Computed values

Within r2SCAN+rVV10, NbMoSe4 (P-6m2) is found to have a density of states within about 0.2 eV of the Fermi level of 0.457 states/eV per atom.
lithium niobite (LiNbO2) (P3m1) was studied in PBE+D3(BJ), where its density of states within about 0.4 eV of the Fermi level equals 0.266 states/eV per atom.
Within SevenNet-l3i5 (machine-learned potential), GeHf2O6 (C2) (+3.6% (100) biaxial strain, out-of-plane dimension fixed) is found to have an energy relative to the unstrained cell of 9.582 meV/atom and a mean in-plane stress, positive in tension of 2.454 GPa.
ordered Sn0.5Si0.5Se2 (C2) ((001)-plane biaxial strain: +0.5%) was studied in HSE06@PBE, where its calculated smallest direct gap equals 1.780 eV.
Within rigid-ion Morse (force field), ordered Ba0.25Ca0.75O (C2/m) is found to have a lowest optical phonon at the zone centre (negative if imaginary) of 110.8 cm⁻¹.
Within PW91, ordered PbS0.5Se0.5 (R-3m) ((0001)-plane biaxial strain: -1.5%) is found to have a calculated smallest direct gap of 0.400 eV. Experimentally, unstrained PbS0.5Se0.5 (alloy, Fm-3m) has a band gap of 0.33 eV (300 K).
Within revPBE, a nanosheet of nickel(II) iodide (NiI2) is found to have a net moment of 0.7 μB/atom.
ordered Si0.5Ge0.5 (P3m1) (under uniaxial strain of +1% in the [0001] direction) was studied in PBEsol, where its volume equals 22 Å³/atom.
Al4P3As (R-3m) was studied in GFN1-xTB (tight binding) (remark: without LO-TO splitting), where its top optical phonon equals 274 cm-1.
Mo2Re2SSe7 (P3m1) (at 6 GPa) was studied in rev-vdW-DF2, where its volume equals 18 Å³/atom.
Within rigid-ion Morse (force field), ZrSi2O6 (C222) (-4.5% biaxial strain in the (100) plane) is found to have an energy relative to the unstrained cell of 29.90 meV/atom and a mean in-plane stress, positive in tension of -5.723 GPa.
ordered Cd0.8Zn0.2Te (Imm2) (-4.5% (001) biaxial strain, out-of-plane dimension fixed) was studied in optB88-vdW, where its mean electron mass equals 0.07 m_e.